Computed values

compound, symmetry, case, theory, remark, result, experiment
ZnBe2Te3(010), Cc, 18.3 Å slab, HSE, -, valence band maximum below the vacuum level 5.6 eV, -
Zr3YN4, Pm-3m, -, BEEF-vdW, -, mean density of states in a window of roughly ±0.4 eV centred on EF 0.308 states/eV per atom, -
Mo2STe3, C2/m, "free-standing 2D crystal, layer number N = 1", r2SCAN+rVV10, -, mean nearest-neighbour distance 2.562 Å; separation of the outermost nuclei along the surface normal 3.732 Å; unit-cell parameter a 3.442 Å; unit-cell parameter b 5.947 Å, -
Al2CoY, -, "slab model of the (001) surface, thickness ~14 Å, Ga replacing the outermost Al atoms", BEEF-vdW, -, E_vac − EF 4.3 eV, -
AlCoIr2(11-20), P3m1, 5.4 Å slab, MACE-MPA-0 (machine-learned potential), -, specific surface energy 2.2 J/m^2, -
Ni4Ti3, R-3, "Lu(Ti), site fraction 1/12", SOGGA, -, mean density of states in a window of roughly ±0.4 eV centred on EF 0.854 states/eV per atom, -
Cr2Zr2HfN5(001), C2/m, 9.8 Å slab, HSE, doubtful: the result may have an error that comes from the set-up or the analysis, largest on-site spin moment 2.872 Bohr magnetons, -
Cd5SeTe4, Imm2, -, HISS, -, calculated bandgap energy 1.7 eV, "Cd5SeTe4 (alloy, F-43m): band gap 1.43 eV (photoluminescence)"
Sc5Mg, P-6m2, "Lu(Sc) (site 1 of 3), site fraction 1/20", GGA-PBEsol, -, substitution energy E_sub 0.1 eV, -
wurtzite CdSe, P63mc, "Pd(Cd), site fraction 1/18", TASK, -, total spin moment ms of the cell 2 Bohr magnetons; largest on-site spin moment 0.935 Bohr magnetons, -
Cu5Rh(10-10), R32, 7.6 Å slab, r²SCAN, -, mean nearest-neighbour distance 2.465 Å; separation of the film's two opposite outermost atomic planes 6.431 Å; minimum nearest-neighbour distance 2.426 Å, -
Cu8USc3Si8, I4mm, -, PET-OMat-S (machine-learned potential), -, mean atomic volume 15 Å³ per atom, -
AlInBP3, Imm2, -, GGA-PBEsol, without LO-TO splitting, highest phonon wavenumber at q = 0 (without LO–TO splitting) 621 cm^-1, -
YSeF(11-20), P63/mmc, 9.9 Å slab, GGA-PBEsol, -, specific surface energy 0.8 J/m^2, -
MoP2, Cmc21, "Pt substituting for Mo, 1 in 12", GGA-PBEsol, -, mean density of states in a window of roughly ±0.4 eV centred on EF 0.232 states/eV per atom, -
NiNbGe, I4/mmm, "Sb(Ge), site fraction 1/10", PET-OMAD-S (machine-learned potential), -, substitution energy E_sub 1.2 eV, -
NiZrSi(11-20), P63mc, 4.0 Å slab, HSE, doubtful, electron affinity χ 3.9 eV, -
CaSeO4, I41/a, "Vac(Ca)⁰, 24-site supercell, all Δμ = 0 relative to the elemental phases", rev-vdW-DF2, doubtful: it includes the strain energy of another functional's geometry, formation energy E_f 11.4 eV, -
NiTi2, Fd-3m, "Ge(Ni), site fraction 1/8", GGA-PBEsol, -, substitution energy E_sub -0.6 eV, -
Mo5Nb4Ta, P4/mmm, -, r²SCAN, -, unit-cell parameter a 3.218 Å; c-axis lattice parameter 16.10 Å; mass per unit volume 10.29 g/cm^3; mean nearest-neighbour distance 2.786 Å; minimum nearest-neighbour distance 2.784 Å, -
M-fergusonite NbLuO4, -, "P(O) (3-fold site), site fraction 1/16", AM05, doubtful, calculated largest spacing between adjacent energy levels near the Fermi level 1.103 eV, -
B2PAs(110), I-42d, 8.2 Å slab, PBEsol+D3(BJ), -, valence band maximum below the vacuum level 5.3 eV, -
KLaSiS4, P21, -, DD-r2SCANH, -, calculated largest spacing between adjacent energy levels near the Fermi level 4.611 eV; calculated HOMO-LUMO gap 4.611 eV, -
HfTaMnAu9, I4/mmm, -, PET-OMat-S (machine-learned potential), -, mean atomic volume 18 Å³ per atom, -
Cs2SiH6, Fm-3m, "Al(Si), site fraction 1/8", WC, doubtful: it includes the strain energy of another functional's geometry, substitution energy E_sub 1.9 eV, -
InAg2MgF7 weberite, -, "Hg(In), site fraction 1/4", r²SCAN, -, substitution energy E_sub 5.1 eV, -
HfZr4Co5, P4/mmm, -, GGA-PBEsol, doubtful, largest on-site spin moment 0.737 Bohr magnetons, -
In4HgAs4Se(11-20), R3m, 8.6 Å slab, HISS, -, electron affinity χ 4.0 eV, -
RuAl2, Fddd, "(001) surface, 8.8 Å film", HSE12s, -, calculated bandgap energy 0.0 eV, "bulk RuAl2 (Fddd): band gap 0.3 eV (polycrystal, 95% dense, Arrhenius fit of resistivity above 500 K)"
Y4CSn2, I4/mmm, "Vac(Sn)⁰, 35-site supercell, all Δμ = 0 relative to the elemental phases", r²SCAN, -, formation energy E_f 3.8 eV, -
AgBS2, -, "slab model of the (100) surface, about 13 Å thick, orientation given in the ordered crystal's axes, with tellurium in place of the outermost sulfur", HISS, -, valence band maximum below the vacuum level 5.9 eV, -
RuLaMg, P-62m, -, MACE-MPA-0 (machine-learned potential), -, bulk modulus 74 GPa, -